Computed values

Formula	Symmetry	Method	Result	measured
InSbS3	Pnma	G0W0 from r2SCAN, with spin-orbit coupling where it matters, at 300 K	G0W0 electron density-of-states effective mass 0.65 m_e	-
Ba2La2ZnW2O12	R-3	DFT-r2SCAN	shear modulus 53 GPa; modulus of elasticity 138 GPa	-
Ba3RhZn2	Cmcm	r2SCAN, with independent particles	film extinction coefficient at 193 nm 1.19; film refractive index at 193 nm 0.97	-
Cu2ZnSiTe2S2	C2	DD-RSH-CAM with spin-orbit coupling	theoretical band gap Eg 2.01 eV	-
Tl2CdSiTe4	I-42m	r2SCAN+rVV10	magnetic moment per atom 0.00 Bohr magnetons per atom	-
Sc2In4O9	P-3c1	Boltzmann equation in r2SCAN	r2SCAN coherence fraction κC/(κP + κC) at 300 K 5.00 %; r2SCAN Boltzmann-transport lattice thermal conductivity anisotropy (highest/lowest direction) at 300 K 1.00; worst-direction phonon thermal conductivity kph at 300 K (Boltzmann transport, r2SCAN) 10.38 W/m·K; mean relative phonon linewidth at 300 K (r2SCAN) 1.8 %; BTE-calculated mean phonon thermal conductivity κph at 300 K using the r²SCAN functional 10.41 W/m·K	-
Cu2ZnGeTeS3	Cm	DFT-r2SCAN	κ_lat along the a axis at 300 K from the phonon Boltzmann equation in r2SCAN 7.53 W/m·K; r2SCAN lattice thermal conductivity κL in the b direction at 300 K from the phonon Boltzmann equation 6.05 W/m·K; c-axis phonon thermal conductivity κph at T = 300 K (Boltzmann transport equation, r²SCAN meta-GGA) 6.86 W/m·K; cutoff MFP giving half of the total lattice thermal conductivity at 300 K by the BTE with the r2SCAN meta-GGA 131.6 nm; mean κ_lat at 300 K with no phonon–isotope scattering (r2SCAN phonon BTE) 6.79 W/m·K; r2SCAN BTE 4ph share of heat-carrying phonon scattering at T = 300 K 13.5 %	-
CaFe2O4-type strontium yttrate	-	DFT-HSE06	lattice thermal conductivity along the a axis at 300 K from the Boltzmann transport equation with HSE06 2.77 W/m·K; lattice thermal conductivity along the b axis at 300 K from the Boltzmann transport equation with HSE06 6.68 W/m·K; BTE-predicted c-direction phonon thermal conductivity κph at 300 K in HSE06 2.60 W/m·K; phonon MFP at 50% of cumulative κL at 300 K from the HSE06 Boltzmann transport equation 15.3 nm; Tr(κL)/3 of the isotope-pure crystal at 300 K from the phonon Boltzmann equation with HSE06 4.03 W/m·K; HSE06-BTE ratio of four-phonon to total scattering for heat-conducting modes at T = 300 K 12.6 %	thermal conductivity 7.6 W/(m K) (polycrystal, 99% dense, 300 K, laser flash with DSC heat capacity)